Within rev-vdW-DF2, As1 Ga4 (P-43m) (remark: without LO-TO splitting) is found to have a highest optical phonon frequency at Γ of 239 cm^-1.

Within PET-OMAD-S (machine-learned potential), ordered Ta<sub>0.5</sub>Nb<sub>0.5</sub>Bi (Imm2) (remark: without LO-TO splitting) is found to have a highest optical phonon frequency at Γ of 215 cm^-1.

Within PBE+D3(BJ), Sb2 Te3 (R-3m) (+2% biaxial strain parallel to (0001), zero out-of-plane strain) (remark: without LO-TO splitting) is found to have a highest optical phonon frequency at Γ of 160 cm^-1. As measured, unstrained Sb2 Te3 (rhombohedral, R-3m) has a highest zone-centre phonon of 165 cm⁻¹ (Raman spectroscopy).

SnSi4Ge5 (I-4) was studied in GFN1-xTB (tight binding) (remark: without LO-TO splitting), where its highest optical phonon frequency at Γ equals 341 cm^-1.

MgCdHgS3 (P3m1) was studied in PET-MAD-S 1.6 (machine-learned potential) (remark: without LO-TO splitting), where its highest optical phonon frequency at Γ equals 358 cm^-1.

K1 Na1 Nb1 O6 Sb1 (F-43m) (under biaxial strain of +1.5% in the (110) plane) was studied in PBE (remark: without LO-TO splitting), where its highest optical phonon frequency at Γ equals 820 cm^-1.

Within GFN1-xTB (tight binding), wurtzite Si<sub>0.5</sub>Ge<sub>0.5</sub> (P6<sub>3</sub>mc) (under biaxial strain of +2.4% in the (0001) plane) (remark: without LO-TO splitting) is found to have a highest optical phonon frequency at Γ of 318 cm^-1. In experiments on Si0.5Ge0.5 (diamond-type random alloy, Fd-3m), the highest zone-centre phonon is 490 cm⁻¹ (film, 300 K, Raman scattering).

Within EAM (force field), Co8 Fe3 Pd1 (P2/m) (remark: without LO-TO splitting) is found to have a highest optical phonon frequency at Γ of 296 cm^-1.

As3 Ga2 In1 (I-4m2) (under biaxial strain of -1.2% in the (001) plane) was studied in PBEsol (remark: without LO-TO splitting), where its highest optical phonon frequency at Γ equals 255 cm^-1.

A sheet of GeBi2Te4 was studied in PET-OMat-S (machine-learned potential) (remark: without LO-TO splitting), where its highest optical phonon frequency at Γ equals 150 cm^-1.

Within MACE-MPA-0 (machine-learned potential), Hf2CGe (Imm2) (remark: without LO-TO splitting) is found to have a highest optical phonon frequency at Γ of 349 cm^-1.

Within SevenNet-l3i5 (machine-learned potential), Co8 Mo1 Ti3 (R3m) (remark: without LO-TO splitting) is found to have a highest optical phonon frequency at Γ of 373 cm^-1.

Within PET-MAD-S 1.6 (machine-learned potential), a freestanding sheet of Ga1 Se1 (uniaxial ε = -0.5% along the shortest lattice translation) (remark: without LO-TO splitting) is found to have a highest optical phonon frequency at Γ of 301 cm^-1.

Within PBE, O6 Sn1 Sr2 Ti1 (Pmm2) (remark: without LO-TO splitting) is found to have a highest optical phonon frequency at Γ of 731 cm^-1.

Within PBEsol, ordered LiTa<sub>0.5</sub>Nb<sub>0.5</sub>O<sub>3</sub> (R-3) (remark: without LO-TO splitting) is found to have a highest optical phonon frequency at Γ of 890 cm^-1.

Within revPBE, Al3GaN4 (Pm-3m) (at 8 GPa) (remark: without LO-TO splitting) is found to have a highest optical phonon frequency at Γ of 683 cm^-1.

Within PBE, rock-salt LaP (Fm-3m) (remark: without LO-TO splitting) is found to have a highest optical phonon frequency at Γ of 157 cm^-1.

Cr2OSe (R-3m) was studied in PET-OMat-S (machine-learned potential) (remark: not the ground state; without LO-TO splitting), where its highest optical phonon frequency at Γ equals 297 cm^-1.

Ag1 Br2 K1 (P4/mmm) was studied in PET-MAD-S 1.6 (machine-learned potential) (remark: without LO-TO splitting), where its highest optical phonon frequency at Γ equals 175 cm^-1.

Within PET-MAD-S 1.6 (machine-learned potential), a freestanding sheet of C (uniaxially strained in-plane by -2%, normal to a shortest lattice vector) (remark: without LO-TO splitting) is found to have a highest optical phonon frequency at Γ of 1400 cm^-1.

CsCl-type KBr (P = 4 GPa) was studied in LDA (remark: without LO-TO splitting), where its highest optical phonon frequency at Γ equals 146 cm^-1. As measured, KBr (Fm-3m) has a highest zone-centre phonon of 115 cm⁻¹ (film, far-infrared transmission).

Sc2YN3 (C2/m) was studied in PET-OMat-S (machine-learned potential) (remark: without LO-TO splitting), where its highest optical phonon frequency at Γ equals 615 cm^-1.

RhAl3 (Pm-3m) was studied in LDA (remark: without LO-TO splitting), where its highest optical phonon frequency at Γ equals 373 cm^-1.

Hg1 Pb1 Te2 (R-3m) was studied in PET-MAD-S 1.6 (machine-learned potential) (remark: without LO-TO splitting), where its highest optical phonon frequency at Γ equals 106 cm^-1.

Within MACE-MPA-0 (machine-learned potential), ordered Sn<sub>0.5</sub>Si<sub>0.5</sub>Se<sub>2</sub> (P2) (remark: without LO-TO splitting) is found to have a highest optical phonon frequency at Γ of 359 cm^-1.

Within r2SCAN+D3(BJ), a freestanding sheet of Ga1 H1 O2 (remark: without LO-TO splitting) is found to have a highest optical phonon frequency at Γ of 2211 cm^-1.

Within PET-MAD-S 1.6 (machine-learned potential), Al1 Cu1 (Pm-3m) (remark: without LO-TO splitting) is found to have a highest optical phonon frequency at Γ of 258 cm^-1.

Within PET-MAD-S 1.6 (machine-learned potential), Ge1 Si3 Ta1 Ti3 (Pmm2) (remark: without LO-TO splitting) is found to have a highest optical phonon frequency at Γ of 399 cm^-1.

S1 Se5 Sn3 (P3m1) was studied in PET-OMat-S+D3(BJ) (machine-learned potential) (remark: without LO-TO splitting), where its highest optical phonon frequency at Γ equals 300 cm^-1.

Within PBEsol, TaPtSi (F-43m) (remark: without LO-TO splitting) is found to have a highest optical phonon frequency at Γ of 246 cm^-1.

Within PBE+D3(BJ)-ATM, rutile GeO<sub>2</sub> (remark: without LO-TO splitting) is found to have a highest optical phonon frequency at Γ of 805 cm^-1. In the lab, it shows a highest zone-centre phonon of 873 cm⁻¹ (rutile-type, 300 K, micro-Raman spectroscopy).

Within EAM (force field), NiAg7 (Cmmm) (remark: without LO-TO splitting) is found to have a highest optical phonon frequency at Γ of 192 cm^-1.